Rh substituting for Pt in Sr4PtO6 (R-3c) (1 in 4) was studied in DFT (PBE), where its calculated maximum bandgap in the neighbourhood of the Fermi energy equals 2.060 eV and its calculated highest occupied to lowest unoccupied eigenvalue gap equals 0.000 eV.
A neutral tellurium-site vacancy (4-fold site) in Y₂MgTe₄ (#187) (cell size N_atoms = 28) was studied in PBE0, where its calculated maximum bandgap in the neighbourhood of the Fermi energy equals 2.088 eV and its calculated highest occupied to lowest unoccupied eigenvalue gap equals 2.088 eV.
Within DFT (PBEsol), carbon replacing nitrogen (next to 3 Al and 1 Sc) in Al₂ScN₃ (#186) (16.7% C doping) is found to have a calculated maximum bandgap in the neighbourhood of the Fermi energy of 1.547 eV and a calculated highest occupied to lowest unoccupied eigenvalue gap of 0.000 eV.
Within DFT (PBE), niobium replacing tungsten in MoWSe₂Te₂ (#156) (sublattice concentration 1/4) is found to have a calculated maximum bandgap in the neighbourhood of the Fermi energy of 0.294 eV and a calculated highest occupied to lowest unoccupied eigenvalue gap of 0.000 eV.
TlGaTi2S6 (Pmm2) was studied in DFT (PBE) (remark: doubtful: it relaxed to a cell whose proportions differ from the given one's by over 8%), where its calculated maximum bandgap in the neighbourhood of the Fermi energy equals 0.854 eV and its calculated highest occupied to lowest unoccupied eigenvalue gap equals 0.854 eV.
Within PBE0@PBE, a neutral Zn-on-Mg antisite (site 2 of 2) in MgZn2O3 (P3m1) (36-atom cell) is found to have a calculated maximum bandgap in the neighbourhood of the Fermi energy of 3.620 eV and a calculated highest occupied to lowest unoccupied eigenvalue gap of 3.620 eV. Measurements on MgZn2O3 (alloy, P63mc) find a band gap of 3.99 eV (film, optical transmission).
A neutral indium-site vacancy in Ga₃InO₆ (#146) (cell size N_atoms = 40) was studied in B3LYP, where its calculated maximum bandgap in the neighbourhood of the Fermi energy equals 1.753 eV, its calculated highest occupied to lowest unoccupied eigenvalue gap equals 1.294 eV, its total spin magnetic moment of the cell equals 3 Bohr magnetons and its maximum site-projected spin moment equals 0.607 Bohr magnetons. Measurements on (In0.25Ga0.75)2O3 (alloy) find a band gap of 4.55 eV (film).
A neutral P vacancy (site 2 of 5) in Al6P5As (P3m1) (48-atom cell) was studied in MS2 (remark: doubtful: the moment doesn't fit the electron count, so bands are partly filled on this k-mesh), where its calculated maximum bandgap in the neighbourhood of the Fermi energy equals 0.236 eV and its calculated highest occupied to lowest unoccupied eigenvalue gap equals 0.000 eV.